Comparing methods with experiment: volume

KNa2YSi6O15 (Imma)
- measured: 13.60 Å³/atom (diffraction)
- calculated, r2SCAN: 13.61 Å³/atom

C7H7N3O3 (Pmn21)
- measured: 10.04 Å³/atom (100 K, diffraction)
- calculated, r2SCAN+rVV10: 9.5 Å³/atom

MoSi2-type Zr2Pd (I4/mmm)
- measured: 19.87 Å³/atom (diffraction)
- calculated, PBE: 20.2 Å³/atom
- calculated, HSE06: 19.99 Å³/atom
- calculated, r2SCAN: 20.02 Å³/atom
- calculated, OFR2: 19.62 Å³/atom
- calculated, PBEsol: 19.41 Å³/atom
- calculated, LDA: 18.96 Å³/atom
- calculated, optB86b-vdW: 19.74 Å³/atom
- calculated, r2SCAN+SOC: 20.01 Å³/atom

C5H5Ag2Cl2NS (P21/c)
- measured: 13.36 Å³/atom (293 K, diffraction)
- calculated, r2SCAN+rVV10: 12.79 Å³/atom

CaNiIn4 (Cmcm)
- measured: 22.13 Å³/atom (diffraction)
- calculated, PBEsol: 21.83 Å³/atom
- calculated, PBE: 23.09 Å³/atom
- calculated, r2SCAN+rVV10: 21.99 Å³/atom
- calculated, r2SCAN: 22.37 Å³/atom
- calculated, PET-OMat-S (machine-learned potential): 23.07 Å³/atom

α-SrBr2
- measured: 32.08 Å³/atom (diffraction)
- calculated, r2SCAN+rVV10: 31.61 Å³/atom
- calculated, r2SCAN: 32.56 Å³/atom

C2H11N2O4P (P21/c)
- measured: 8.40 Å³/atom (diffraction)
- measured: 8.16 Å³/atom (293 K, diffraction)
- calculated, r2SCAN+rVV10: 8.08 Å³/atom

PoO2 (Fm-3m)
- measured: 14.93 Å³/atom (diffraction)
- measured: 15.33 Å³/atom (diffraction)
- calculated, SOGGA: 13.34 Å³/atom
- calculated, HISS+SOC: 13.18 Å³/atom
- calculated, LDA: 13.67 Å³/atom
- calculated, r2SCAN+D4: 13.4 Å³/atom
- calculated, PBE0: 13.3 Å³/atom
- calculated, HSE06: 13.3 Å³/atom
- calculated, r2SCAN: 13.51 Å³/atom
- calculated, PBEsol: 13.47 Å³/atom